Calculated properties

HfSi3C4 (P-43m), Imm2 order with 50% unlike pairs by GGA-PBEsol -> CBM effective mass 0.36 m_0
Cs4RhO4 (C2/m) by N12 (remark: doubtful: it includes the strain energy of another functional's geometry) -> ΔH_f -1.01 eV atom⁻¹
AgCu3Al3 (R3m) by SCAN -> density of electronic states g(E) within roughly 0.2 eV on either side of the Fermi level 0.283 states/eV per atom
Au3Cd (I4/mmm) by GGA-PBEsol -> density of electronic states g(E) within roughly 0.2 eV on either side of the Fermi level 0.290 states/eV per atom, mean magnitude of the group velocity on the Fermi surface 12.88 10⁵ m/s
Zr3NbSe8 (P-6m2) by HSE06+D3(BJ) -> theoretical VBM–CBM gap 0.00 eV
Cr2TiW2N5 (P3m1), P3m1 order with 5% unlike pairs by PET-OMat-S (machine-learned potential) -> Debye temperature (elastic) 519.2 K
CsRb3Cu2Sn2 (Pm) by GGA-PBEsol -> ρ 4.087 g cm⁻³, nearest-neighbor distance averaged over all atoms 3.071 Å, lattice parameter along the a axis 6.206 Å, b-axis length 6.720 Å, c-axis length 7.969 Å, conventional unit cell angle β 112.8 degrees
Lu3NiGa2Ge3 (P-62m) by GGA-PBEsol -> V/N 18.0 Å³/atom
ReFe2Si3 (Cmmm) by r2SCAN meta-GGA (remark: doubtful) -> Hill-averaged shear modulus G_H 100.8 GPa, isotropic Young's modulus in the Voigt–Reuss–Hill (VRH) scheme 251.1 GPa, orbital contribution to the magnetic moment of the most magnetic element 0.037 μ_B, Poisson's ratio ν_H in the Hill approximation 0.245, longitudinal wave velocity of the polycrystalline aggregate 6.391 km s⁻¹, transverse sound velocity v_t of the polycrystalline aggregate 3.713 km s⁻¹
CdZn4S2Se3 (R3m) by HSE06 hybrid DFT -> theoretical VBM–CBM gap 2.36 eV
V3NiCo4Si4 (Pm) by GGA-PBEsol -> density of electronic states g(E) within roughly 0.4 eV on either side of the Fermi level 0.933 states/eV per atom, spin polarisation near the Fermi level 3.41 %, largest on-site spin moment 0.583 μ_B
Mo3Pt5 (Pmm2) by r2SCAN meta-GGA -> density of electronic states g(E) within roughly 0.2 eV on either side of the Fermi level 0.827 states/eV per atom
MnPt2Co3 (C2/m), +1.5% uniaxial strain along [010], other dimensions held by PBEsol+DMFT -> theoretical VBM–CBM gap 0.00 eV
HfZrLiCuSn4 (Pmm2) by MACE-MPA-0 (machine-learned potential) -> lowest zone-center optical phonon frequency (negative if imaginary) 58.76 cm^-1
WFeRu6 (P4/mmm) by PET-OMat-S (machine-learned potential) (remark: not the ground state) -> V/N 13.8 Å³/atom
LaAuCu2 (Amm2) by SevenNet-l3i5 (machine-learned potential) -> B_0 84 GPa
antiperovskite Ca3SnO by HSE06 hybrid DFT -> V/N 22.6 Å³/atom [measured: volume 22.59 Å³/atom (diffraction)]
Mn14FeGa (Amm2) by r2SCAN meta-GGA (remark: doubtful) -> density of electronic states g(E) within roughly 0.4 eV on either side of the Fermi level 0.699 states/eV per atom, spin polarisation near the Fermi level -42.32 %, largest on-site spin moment 4.050 μ_B
VMnGaC (P-6m2) by rev-vdW-DF2 -> density of electronic states g(E) within roughly 0.2 eV on either side of the Fermi level 0.800 states/eV per atom, spin polarisation near the Fermi level 10.79 %, largest on-site spin moment 1.164 μ_B
C8H18N2O4 (C2/m), at 1.5 GPa by PET-OMat-S+D3(BJ) (machine-learned potential) -> lowest zone-center optical phonon frequency (negative if imaginary) -116.5 cm^-1
TaMoCo5Pt (C2) by r2SCAN meta-GGA (remark: doubtful) -> energy difference ΔE with respect to the Amm2 ordered configuration 0.314 meV/atom
SnGe5Pb2 (Pmm2) by PET-OMat-S (machine-learned potential) (remark: without LO-TO splitting) -> highest phonon wavenumber at q = 0 (without LO–TO splitting) 237 cm^-1
MgCd2ZnTe4 (P3m1) by r2SCAN meta-GGA -> ΔH_f -0.67 eV atom⁻¹
tin carbide (P63mc), +1.6% uniaxial strain along [11-20] by r2SCAN meta-GGA -> V/N 16.2 Å³/atom